Tl4As3Bi [P-43m] by GAM (remark: without LO-TO splitting) -> highest Γ-point phonon frequency 138 1/cm
Pd<sub>2</sub>LaMg<sub>2</sub> [#139] by r²SCAN -> phonon-limited basal-plane resistivity at 300 K 14.29 μΩ cm, c-axis ρ<sub>e</sub>-ph at 300 K 13.82 μΩ cm, electron-phonon coupling constant λ 0.287, 300 K electron mean free path 10.71 nm
alpha-NaFeO2-type HfSrN<sub>2</sub>, -2% biaxial strain in the (0001) plane by r²SCAN -> a-axis lattice constant 3.269 Å, unit-cell edge length c 17.85 Å, theoretical density 8.868 g cm⁻³, mean distance to the closest neighbouring atom 2.321 Å, distance from strontium to the closest atom in its first coordination shell 2.604 Å, longest Sr–X distance (X = first-shell neighbor) 2.604 Å; vs experimental value: unstrained HfSrN2 (R-3m): a = 3.345, c = 17.678 Å (powder X-ray diffraction)
SnNiSb [#31] by GGA-PBEsol -> compression modulus 91 GPa
CrNb<sub>5</sub> [#65] by GGA-PBEsol -> density of states within about 0.2 eV of the Fermi energy 1.271 states/eV per atom, Hill shear modulus 33.03 GPa, VRH Young's modulus 93.65 GPa, VRH Poisson's ratio 0.418, polycrystalline longitudinal sound velocity 5.191 km s⁻¹, polycrystalline shear wave velocity 1.952 km s⁻¹
Si5C2Ge3 [R3m] by MACE-MPA-0 (machine-learned potential) -> elastic stiffness c44 38.30 GPa, VRH Poisson's ratio 0.320, estimated Vickers hardness (empirical correlation) 4.862 GPa, polycrystalline longitudinal sound velocity 5.655 km s⁻¹, polycrystalline shear wave velocity 2.910 km s⁻¹, θ<sub>D</sub>^el 379.6 K
CdLiNaO<sub>2</sub> [#12] by LDA (remark: doubtful: it includes the strain energy of another functional's geometry) -> formation energy per atom -1.58 eV/atom
RbCsN<sub>3</sub>I [#90] by TPSSh -> mean atomic volume 30.1 Å³/atom
InAl<sub>5</sub>P<sub>3</sub>Bi<sub>3</sub> [#156] by r²SCAN -> min. optical phonon freq. at Γ (imag. as negative) 20.04 1/cm
Al<sub>7</sub>Hf [#225], on the lattice of HfGa7 by HSE06 -> calculated band-gap energy 0.00 eV
Sn<sub>2</sub>In<sub>7</sub> [#162], +1.6% biaxial strain in the (11-20) plane, other dimensions held by GGA-PBEsol (remark: doubtful) -> density of states within about 0.2 eV of the Fermi energy 0.456 states/eV per atom
C40 tantalum digermanide, at 5 GPa by HSE12s -> calculated band-gap energy 0.00 eV; vs experimental value: TaGe2 (C40, P6222) at ambient pressure: band gap = 0 eV (a metal, no gap)
Ge3CO8 [C2] by GGA-PBEsol -> theoretical density 3.257 g cm⁻³, mean distance to the closest neighbouring atom 1.603 Å, a-axis lattice constant 7.134 Å, b lattice parameter 11.54 Å, unit-cell edge length c 4.730 Å, interaxial angle β in the conventional cell 110.4 °
wurtzite gallium phosphide, -1.5% biaxial strain in the (10-10) plane by GGA-PBEsol -> min. optical phonon freq. at Γ (imag. as negative) 69.65 1/cm
LiC<sub>2</sub>O<sub>2</sub> [#12] by GGA-PBEsol -> calculated minimum direct band gap 2.490 eV
Hg<sub>2</sub>PdRb<sub>2</sub>Cl<sub>8</sub> [#12], +0.75% shear strain between [010] and [001] by r²SCAN -> ε(0) 7.6
Ca2AuZn6 [P-3m1] by optB88-vdW -> calculated band-gap energy 0.00 eV
orthorhombic AgCNS [Pnnm], -3% biaxial strain in the (001) plane by LDA -> mean clamped-ion dielectric constant 4.085, static refractive index n(0) averaged over directions 2.021
NaNbS3 [R-3] by r²SCAN -> m<sub>e</sub>* 1.02 m₀
LaBa<sub>3</sub> [#65], on the lattice of Ba3Sr by HISS (remark: without LO-TO splitting) -> highest Γ-point phonon frequency 70 1/cm
NiPdGe<sub>2</sub> [#26] by HSE06 -> formation energy per atom -0.45 eV/atom
europium dicarbide (EuC<sub>2</sub>) [#139] by r²SCAN -> magnetic moment per atom 2.27 Bohr magnetons per atom; vs experimental value: EuC2 (C2/c): saturation moment per atom = 2.233 μB (ceramic, 2.5 K, vibrating sample magnetometry up to 14 T)
AlIn2Te2S2 [Cm] by HSE06 -> calculated band-gap energy 0.00 eV
Zn<sub>3</sub>HgCd<sub>3</sub>S<sub>7</sub> [#160] by GGA-PBEsol -> compression modulus 66 GPa